DFT results

Formula	Symmetry	Case	Theory	Remark	Result	measured
Lu2O7Zr2	C2/m	(110) slab, 16.3 Å thin film	DFT-r2SCAN	-	IP 6.81 eV	-
AsGa2In2N3	Cm	(010) slab, 3.4 Å thin film	DFT-PBEsol	-	average distance from each atom to its closest neighbor 1.960 Å; separation of the film's two opposite outermost atomic planes 3.248 Å; min. internuclear distance 1.834 Å	-
AgAuMn	I4mm	(100) slab, 8.3 Å thin film	PBEsol+DMFT	-	maximum PM-phase persistent d-shell moment 3.965 μ_B; instantaneous d-shell moment (maximum over sites) 4.014 μ_B	-
Al2NiPt	Fm-3m	-	DFT-PBEsol	-	ΔEf -0.82 eV/atom	-
MnTaTi	-	(110) slab, thickness of about 11 Å, with substitution of the outermost Mn by Hf	DFT-r2SCAN	-	density of states within about 0.2 eV of the Fermi energy 0.892 states/eV per atom	-
C3W2	Imm2	-	PET-MAD-S 1.6 (machine-learned potential)	-	V/N 11.8 Å^3/atom	-
Pb8S5Se5Sn2	P-1	Sn_{Pb} (q = 0) center (site 4 of 4), 40-atom supercell, elemental reference states	rev-vdW-DF2	doubtful: it includes the strain energy of another functional's geometry	defect formation enthalpy ΔHf 0.19 eV	-
ThCr2Si2-type SrCo2Si2	I4/mmm	neutral Si vacancy, 25-atom cell	DFT-r2SCAN	-	average outward displacement of the defect's nearest neighbors 0.009 Å; greatest distance moved by any host atom 0.112 Å	-
Sr2Ni3	Cmce	-	r²SCAN+rVV10	-	ΔEf 0.05 eV/atom	-
LaMgPd4Sc2	R-3m	-	PET-OMAD-S (machine-learned potential)	without LO-TO splitting	highest phonon wavenumber at q = 0 (without LO–TO splitting) 312 cm⁻¹	-
AuCoK2O4	Amm2	(010) slab, 8.8 Å thin film	DFT-HSE06	-	γ_surf 0.20 J m⁻²	-
CuFe2TiZr2	I4/mmm	-	MS2	doubtful: it includes the strain energy of another functional's geometry	mixing energy relative to Zr3Fe2Cu and Ti3Fe2Cu in the P4/mmm structure 38.74 meV atom⁻¹	-
MgB7	Imma	Y substituting for Mg (12-fold site), 1 in 4	r²SCAN+D3(BJ)+SOC	-	theoretical largest spacing between adjacent energy levels near the Fermi level 0.762 eV; theoretical energy of the lowest unoccupied state relative to the highest occupied state 0.000 eV	undoped MgB7 (Imma): band gap = 1.9 eV (single crystal, UV-vis spectroscopy)
Si4Ta3TiZr	P21	-	HSE12s	-	density of states within about 0.4 eV of the Fermi energy 0.301 states/eV per atom; mixing energy relative to Ti2Ta3Si4 and Zr2Ta3Si4 in the P21/c structure 5.543 meV atom⁻¹	-
GdTl9Te6	I4/m	Cd substituting for Tl (9-fold site), 1 in 18	PET-OMat-S (machine-learned potential)	-	energy of substitution 0.50 eV	-
RuNi5	Pmmn	(001) surface, 10.0 Å film	HISS	-	density of states within about 0.2 eV of the Fermi energy 0.248 states/eV per atom; spin polarisation near the Fermi level -17.25 %; maximum local spin moment 2.242 μ_B	-
Ge4Te3Se	Pm-3m	-	DFT (LDA)	-	V/N 24.7 Å^3/atom	-
MnNi5	Cmmm	(010) surface, 5.2 Å film	DFT (LDA)	-	magnetic moment per atom 0.80 μB per atom	-
Ca4Mg	P-421c	(110) surface, 9.9 Å film	DFT-r2SCAN	-	WF 2.64 eV	-
Pd5Ag2	C2/c	(001) surface, 10.7 Å film	DFT (LDA)	-	density of states within about 0.2 eV of the Fermi energy 1.637 states/eV per atom	-
AgCu4Ti3	Pmm2	V_{Ag} (q = 0) center, 32-atom supercell, elemental reference states	DFT-HSE06	doubtful: it includes the strain energy of another functional's geometry	defect formation enthalpy ΔHf 0.93 eV	-
NaRbSe	P4/nmm	-	PET-OMAD-S (machine-learned potential)	-	bulk modulus B 20 GPa	-
Ag2Al7Mg3	R-3m	V_{Mg} (q = 0) center (20-fold site), 48-atom supercell, elemental reference states	DFT (LDA)	doubtful: it includes the strain energy of another functional's geometry	defect formation enthalpy ΔHf 1.07 eV	-
BaFe2O9SnSr2	P-3m1	-	PBEsol+SOC	-	maximum local spin moment 3.097 μ_B; maximum absolute local orbital moment 0.016 μ_B	-